Computed values

formula	symmetry	functional	shear modulus [GPa]	modulus of elasticity in tension [GPa]	transverse contraction ratio	crystal density [g/cc]	hydrostatic bulk modulus [GPa]	AU	measured
FeRu5	Amm2	DFT-r2SCAN	166	420	0.26	11.7	293	0.08	-
SrZnGa	Imm2	DFT-r2SCAN	30.8	74.9	0.22	5.24	43.4	0.38	-
Y4SiAsSe2	P2/m	DFT-r2SCAN	51.8	127	0.22	5.19	76.5	0.51	-
Ir3PdGe4	Pm	DFT-r2SCAN	75.1	197	0.31	12.9	174	0.45	-
YGaGe2	P4/mmm	DFT-r2SCAN	34.6	90.5	0.31	6.43	78.3	0.36	-
half-Heusler TaFeSb	F-43m	DFT-r2SCAN	98.8	253	0.28	11.5	190	0.22	-
Y2P4O13	C2221	DFT-r2SCAN	36.3	94.0	0.29	3.23	75.2	1.2	-
ordered Mg0.75Hg0.25O	Cmmm	DFT-r2SCAN	63.7	168	0.32	6.52	154	0.78	-
Mg4Ni5Sb4	R3m	DFT-r2SCAN	50.3	129	0.28	6.57	99.7	0.24	-
ZrAu2Al2	P4/nmm	DFT-r2SCAN	38.5	106	0.37	9.87	136	0.77	-
ZrFeIr	Imma	DFT-r2SCAN	90.8	236	0.30	11.8	197	0.29	-
FeIr7	Fm-3m	DFT-r2SCAN	210	525	0.25	20.7	345	0.24	-
YAgSnS4	Imma	DFT-r2SCAN	21.4	57.7	0.35	4.40	63.0	0.91	-
orthorhombic barium disilicide	-	DFT-r2SCAN	20.6	51.4	0.25	3.63	33.7	0.20	density = 3.68 g/cm³ (orthorhombic BaSi2 type), bulk modulus = 27.9 GPa
Hf2PdGa	Amm2	DFT-r2SCAN	57.3	152	0.33	12	143	1.0	-
ordered Ta0.2Nb0.8Rh	P4/mmm	DFT-r2SCAN	82.5	222	0.35	11.3	240	1.7	-